Computed values

r2SCAN+rVV10 predicts that Cu$_{3}$TiS$_{4}$ (#215) (remark: the magnetic order is undecided) has a maximum magnetic moment on an individual atom of 0.15 μ_B, a saturation magnetization of 0.06 T, a magnitude of the spin polarization at the Fermi level of 57 % and an energy advantage of parallel spin alignment over the best alternative arrangement of 3.7 meV per magnetic atom.
r2SCAN+rVV10 gives KCrTe3 (Cmcm) (remark: the magnetic order is undecided) a maximum magnetic moment on an individual atom of 3.07 μ_B, a saturation magnetization of 0.22 T, a magnitude of the spin polarization at the Fermi level of 77 % and an energy advantage of parallel spin alignment over the best alternative arrangement of 0.4 meV per magnetic atom.
r²SCAN predicts that NaCoAs (P4/nmm) (remark: the magnetic order is undecided) has a maximum magnetic moment on an individual atom of 1.16 μ_B, a saturation magnetization of 0.00 T, a magnitude of the spin polarization at the Fermi level of 0.0 % and an energy advantage of parallel spin alignment over the best alternative arrangement of -1.2 meV per magnetic atom.
r²SCAN gives wurtzite manganese(II) oxide a maximum magnetic moment on an individual atom of 3.88 μ_B, a saturation magnetization of 0.00 T and an energy advantage of parallel spin alignment over the best alternative arrangement of -225 meV per magnetic atom. In the lab, MnO (phase not stated) shows an ordered moment of 4.58 μB (for Mn, type-II antiferromagnetic phase).
r2SCAN+U predicts that FeAsF6 (R3) has a maximum magnetic moment on an individual atom of 4.03 μ_B, a saturation magnetization of 0.00 T and an energy advantage of parallel spin alignment over the best alternative arrangement of -15.2 meV per magnetic atom.
r2SCAN+rVV10 predicts that Li$_{3}$CuSi (#187) has a maximum magnetic moment on an individual atom of 0.05 μ_B, a saturation magnetization of 0.05 T, a magnitude of the spin polarization at the Fermi level of 39 % and an energy advantage of parallel spin alignment over the best alternative arrangement of 9 meV per magnetic atom.
r²SCAN predicts that ScZr$_{2}$Sn (#123) (remark: the magnetic order is undecided) has a maximum magnetic moment on an individual atom of 0.17 μ_B, a saturation magnetization of 0.00 T, a magnitude of the spin polarization at the Fermi level of 0.0 % and an energy advantage of parallel spin alignment over the best alternative arrangement of -1 meV per magnetic atom.
r2SCAN+rVV10 predicts that manganese tribromide (#2) has a maximum magnetic moment on an individual atom of 3.73 μ_B, a saturation magnetization of 0.00 T and an energy advantage of parallel spin alignment over the best alternative arrangement of -25 meV per magnetic atom.
r²SCAN gives Sc$_{2}$MgFe (#123) a maximum magnetic moment on an individual atom of 2.20 μ_B, a saturation magnetization of 0.14 T, a magnitude of the spin polarization at the Fermi level of 17 % and an energy advantage of parallel spin alignment over the best alternative arrangement of 11 meV per magnetic atom.
r²SCAN predicts that TlFeS2 (C2/m) has a maximum magnetic moment on an individual atom of 3.18 μ_B, a saturation magnetization of 0.00 T and an energy advantage of parallel spin alignment over the best alternative arrangement of -567 meV per magnetic atom. Measurements on it find an ordered moment of 1.85 μB (for Fe, moment perpendicular to chain).
r²SCAN predicts that Ni$_{5}$O$_{3}$(OH)$_{4}$ (#5) has a maximum magnetic moment on an individual atom of 1.65 μ_B, a saturation magnetization of 0.00 T and an energy advantage of parallel spin alignment over the best alternative arrangement of -96 meV per magnetic atom.
r2SCAN+U gives LiNi$_{2}$CrO$_{4}$ (#139) a maximum magnetic moment on an individual atom of 2.44 μ_B, a saturation magnetization of 0.00 T and an energy advantage of parallel spin alignment over the best alternative arrangement of -97 meV per magnetic atom.
r²SCAN predicts that Ba$_{2}$Mo$_{3}$N$_{7}$ (#113) (remark: the magnetic order is undecided) has a maximum magnetic moment on an individual atom of 0.25 μ_B, a saturation magnetization of 0.05 T and a magnitude of the spin polarization at the Fermi level of 80 %.
r²SCAN predicts that nickel hydroxide (#92) has a maximum magnetic moment on an individual atom of 1.61 μ_B, a saturation magnetization of 0.00 T and an energy advantage of parallel spin alignment over the best alternative arrangement of -93 meV per magnetic atom. In the lab, Ni(OH)2 (beta, brucite type, P-3m1) shows an ordered moment of 2 μB (powder, for Ni, neutron diffraction).
r²SCAN gives CsCl-type VMn a maximum magnetic moment on an individual atom of 2.62 μ_B, a saturation magnetization of 0.09 T and a magnitude of the spin polarization at the Fermi level of 6 %.
r²SCAN gives Th$_{2}$Be$_{3}$Ge (#187) (remark: the magnetic order is undecided) a maximum magnetic moment on an individual atom of 0.08 μ_B, a saturation magnetization of 0.07 T and a magnitude of the spin polarization at the Fermi level of 9 %.
r2SCAN+rVV10 predicts that vanadyl hydroxide (#38) has a maximum magnetic moment on an individual atom of 0.69 μ_B, a saturation magnetization of 0.00 T and an energy advantage of parallel spin alignment over the best alternative arrangement of -9 meV per magnetic atom.
r2SCAN+rVV10 gives LuCo$_{3}$B$_{2}$ (#191) a maximum magnetic moment on an individual atom of 0.56 μ_B, a saturation magnetization of 0.05 T, a magnitude of the spin polarization at the Fermi level of 5 % and an energy advantage of parallel spin alignment over the best alternative arrangement of -9 meV per magnetic atom.
r²SCAN gives LiSm (#221) (remark: 4f moments left out) a maximum magnetic moment on an individual atom of 0.17 μ_B, a saturation magnetization of 0.09 T, a magnitude of the spin polarization at the Fermi level of 13 % and an energy advantage of parallel spin alignment over the best alternative arrangement of 8 meV per magnetic atom.
r2SCAN+U gives lithium tetrafluoronickelate(II) (#55) (remark: the magnetic order is undecided) a maximum magnetic moment on an individual atom of 1.75 μ_B, a saturation magnetization of 0.00 T and an energy advantage of parallel spin alignment over the best alternative arrangement of 0.0 meV per magnetic atom.
HSE06 gives Li$_{3}$CoF$_{5}$ (#143) a maximum magnetic moment on an individual atom of 2.65 μ_B and a saturation magnetization of 0.14 T.
r2SCAN+U gives UV$_{2}$O$_{6}$ (#162) a maximum magnetic moment on an individual atom of 1.39 μ_B, a saturation magnetization of 0.45 T and an energy advantage of parallel spin alignment over the best alternative arrangement of 5 meV per magnetic atom.
r²SCAN predicts that Sm$_{6}$Mn$_{3}$Sb$_{4}$O$_{6}$ (#71) (remark: 4f moments left out) has a maximum magnetic moment on an individual atom of 3.97 μ_B, a saturation magnetization of 0.00 T, a magnitude of the spin polarization at the Fermi level of 0.0 % and an energy advantage of parallel spin alignment over the best alternative arrangement of -336 meV per magnetic atom.
r2SCAN+U gives Li2Co3O6 (C2/m) a maximum magnetic moment on an individual atom of 1.03 μ_B, a saturation magnetization of 0.00 T and an energy advantage of parallel spin alignment over the best alternative arrangement of -5 meV per magnetic atom.
r²SCAN gives the tungsten molybdenum manganese boride W2MoMnB4 (Pmm2) a maximum magnetic moment on an individual atom of 2.52 μ_B, a saturation magnetization of 0.39 T, a magnitude of the spin polarization at the Fermi level of 11 % and an energy advantage of parallel spin alignment over the best alternative arrangement of 8 meV per magnetic atom.
r²SCAN predicts that UIr2B2C (I4/mmm) has a maximum magnetic moment on an individual atom of 1.98 μ_B, a saturation magnetization of 0.31 T, a magnitude of the spin polarization at the Fermi level of 61 % and an energy advantage of parallel spin alignment over the best alternative arrangement of 5 meV per magnetic atom.
r²SCAN predicts that Li$_{2}$LaCu (#63) has a maximum magnetic moment on an individual atom of 0.05 μ_B, a saturation magnetization of 0.03 T and a magnitude of the spin polarization at the Fermi level of 8 %.
r²SCAN gives MnCoAs (Pnma) a maximum magnetic moment on an individual atom of 3.69 μ_B, a saturation magnetization of 0.90 T, a magnitude of the spin polarization at the Fermi level of 7 % and an energy advantage of parallel spin alignment over the best alternative arrangement of 31 meV per magnetic atom.
HSE06 gives LiMnBr$_{4}$ (#14) a maximum magnetic moment on an individual atom of 3.97 μ_B, a saturation magnetization of 0.30 T and an energy advantage of parallel spin alignment over the best alternative arrangement of 3 meV per magnetic atom.
r²SCAN gives CaMnZnP$_{2}$ (#11) a maximum magnetic moment on an individual atom of 3.84 μ_B, a saturation magnetization of 0.00 T and an energy advantage of parallel spin alignment over the best alternative arrangement of -307 meV per magnetic atom.
r²SCAN gives GdTa$_{3}$H$_{8}$ (#221) a maximum magnetic moment on an individual atom of 6.83 μ_B, a saturation magnetization of 0.00 T, a magnitude of the spin polarization at the Fermi level of 0.0 % and an energy advantage of parallel spin alignment over the best alternative arrangement of -10 meV per magnetic atom.
r2SCAN+rVV10 predicts that Sr$_{3}$Mn$_{4}$Hg$_{2}$P$_{6}$ (#12) has a maximum magnetic moment on an individual atom of 3.94 μ_B, a saturation magnetization of 0.00 T and an energy advantage of parallel spin alignment over the best alternative arrangement of -330 meV per magnetic atom.